- BaCdO2 in #152: r²SCAN+D3(BJ) mean atomic volume 19 Å^3/atom; vs measured: BaCdO2 (Pnma): volume 16.86 Å³/atom (diffraction)
- α-BeCl2 in #72: rev-vdW-DF2 mean atomic volume 22 Å^3/atom; vs measured: volume 22.58 Å³/atom (diffraction)
- Ga2NAs in #156, biaxially strained by +1% in the (11-20) plane: DFT (LDA) mean atomic volume 17 Å^3/atom
- WTiZr2S8 in C2/m: r²SCAN+D3(BJ)-ATM mean atomic volume 21 Å^3/atom
- GaAl2BAs4 in #156: PET-MAD-S 1.6 (machine-learned potential) mean atomic volume 21 Å^3/atom
- thortveitite-type Ca2As2O7 in C2/m: mBEEF mean atomic volume 15 Å^3/atom
- BaSrCrTaO6 in F-43m, at 8 GPa: HSE12 (remark: not the ground state) mean atomic volume 12 Å^3/atom
- CsCl-type PdLi: DFT-r2SCAN mean atomic volume 13 Å^3/atom; vs measured: volume 13.19 Å³/atom (diffraction)